{"compound": "Y₂S₃", "space_group": "I4̄2d", "system": "spin-unpolarized", "measured": "Y2S3 (P21/m): volume 23.57 Å³/atom (293 K, diffraction)", "method": "r²SCAN+rVV10", "volume [Å³ per atom]": 21}
{"compound": "NaNO2", "space_group": "Imm2", "measured": "density 2.168 g/cm³ (body-centered orthorhombic)", "method": "r²SCAN", "density [g/cm³]": 2.21, "energy above competing phases [meV/atom]": 29, "cohesive energy [eV/atom]": 3.82}
{"compound": "CuSc₃SiS₇", "space_group": "P6₃", "method": "r²SCAN", "remark": "without LO-TO splitting", "highest zone-center phonon [cm⁻¹]": 534}
{"compound": "Sr₂TlN", "space_group": "Cmcm", "method": "r²SCAN+rVV10", "density [g/cm³]": 6.34, "energy above competing phases [meV/atom]": -23, "cohesive energy [eV/atom]": 3.41, "states at Fermi level [per eV per atom]": 0.41}